First-principles data

compound, symmetry, system, theory, remark, result, experiment
Rh2Al3, No. 70, -, PBEsol, -, atomic volume 13.9 A^3/atom, -
CeRu2CP, No. 63, (001) in-plane biaxial strain of +0.75%, r2SCAN, -, atomic volume 15.1 A^3/atom, -
ZnSiO3, No. 62, -, PBEsol, -, E_form -2.18 eV/atom, ZnSiO3 (phase not stated): formation enthalpy -306.95 kcal/mol (298 K)
Cu3Ag, Pmmn, -, HSE06, -, calculated band gap 0.00 eV, -
GeC, No. 194, uniaxial strain ∥ [0001]: -1.2%, vdW-DF2, without LO-TO splitting, maximum zone-center phonon frequency (no LO-TO splitting) 778 cm⁻¹, -
CeGaO3, No. 167, -, SevenNet-l3i5 (machine-learned potential), -, atomic volume 12.0 A^3/atom, -
TiTaCo, No. 69, "+4.5% biaxial strain in (010), no Poisson relaxation", EAM (force field), -, elastic strain energy 59.12 meV/atom; direction-averaged in-plane stress σip (positive for tension) 12.41 GPa, -
LaAlO3, Imma, -, r2SCAN, -, atomic volume 10.9 A^3/atom, LaAlO3 (Pm-3m): volume 11.08 Å³/atom (diffraction)
Mg2Cu3Ge, No. 194, -, SevenNet-0 (machine-learned potential), -, atomic volume 15.0 A^3/atom, -
Fe4Pt3Pd2, C2/m, -, HSE06, -, calculated band gap 0.00 eV, -
MoPtPdSi3, No. 99, at p = 20 GPa, PBEsol, -, atomic volume 12.8 A^3/atom, -
TiMnFeGa, P-43m, -, r2SCAN, doubtful, net spin moment 1.06 Bohr magnetons per atom, -
Sb2STe2, No. 10, uniaxial strain ∥ [010]: +1%, r2SCAN+D3(BJ), -, "median ħω of optical transitions 1.836 eV; elastic strain energy 0.573 meV/atom; uniaxial stress (+ tensile, − compressive) 0.620 GPa", -
Hf4TiMo, No. 38, -, r2SCAN, -, distance from molybdenum to the furthest atom in its first coordination sphere 2.943 angstrom, -
NaCdCO3F, No. 187, -, BLYP, -, calculated band gap 1.87 eV, -
BaPbHf2O6, No. 25, -, PBEsol, -, Debye temperature derived from elastic moduli 413.3 K, -
HgCoS2, P63/mmc, on the lattice of AuCoS2, r2SCAN, -, DOS near EF (about ±0.2 eV) 0.485 states/eV per atom, -
LaCoGaSi, No. 63, -, r2SCAN, -, calculated band gap 0.00 eV, -
MoW3Se7Te, No. 156, -, HSE12s, -, calculated Eg (direct) 1.421 eV, -
BaCa5O6, No. 12, (001) in-plane biaxial strain of -1.5%, r2SCAN, -, atomic volume 14.8 A^3/atom, -
HfPt2Se3Te3, No. 156, -, rVV10, -, DOS near EF (about ±0.2 eV) 0.302 states/eV per atom; Hill shear modulus 25.49 GPa; polycrystalline Young's modulus (Hill) 64.03 GPa; elastic constant C11 117.7 GPa; elastic constant C12 34.25 GPa; elastic constant C13 25.74 GPa, -
HfMnCoRh, No. 216, -, PBEsol, -, DOS near EF (about ±0.2 eV) 0.531 states/eV per atom; mean Fermi speed 3.112 10⁵ m/s; near-EF spin polarization 3.40 %; Hill shear modulus 60.17 GPa; polycrystalline Young's modulus (Hill) 162.9 GPa; elastic constant C11 228.3 GPa, -
Y2Si2O7, No. 11, (010) in-plane biaxial strain of -0.5%, r2SCAN, -, elastic strain energy 0.461 meV/atom; direction-averaged in-plane stress σip (positive for tension) -0.911 GPa, -
Sr2SnO4, No. 138, uniaxial strain ∥ [001]: +1%, PBEsol, -, calculated Eg (direct) 2.860 eV, "unstrained Sr2SnO4 (Cmce): optical gap 4.6 eV (roughly, at an unstated temperature, by optical absorption)"
MgO, No. 160, -, r2SCAN, -, median ħω of optical transitions 10.39 eV, -
ordered In0.25Al0.75P, No. 38, (100) in-plane biaxial strain of +2%, GW (G₀W₀@LDA), -, calculated Eg (direct) 2.043 eV, -
BaMg2P2O8, No. 147, -, HSE03, -, calculated band gap 6.40 eV, -
InSbSTe2, No. 44, -, r2SCAN, -, DOS near EF (about ±0.2 eV) 0.444 states/eV per atom, -
MgZnHg2Te4, No. 121, -, PBEsol, without LO-TO splitting, maximum zone-center phonon frequency (no LO-TO splitting) 244 cm⁻¹, -
CaAg2GeS4, I-42m, -, PBEsol, -, E_form -0.70 eV/atom, -
ZnInAsS, R3m, -, PBEsol, -, bulk modulus 61 GPa, -
TiHf2S5Se, No. 8, -, M05-2X, -, calculated Eg (direct) 3.799 eV, -